crystal, space group, theory, result, lab value
Ca2Si3(111), Cmcm, r2SCAN meta-GGA, surface energy per unit area 0.63 J/m², -
chalcopyrite-type zinc germanium diphosphide, -, HSE06+D3, mean atomic volume 19.4 Å3/atom, volume = 20.05 Å³/atom (diffraction)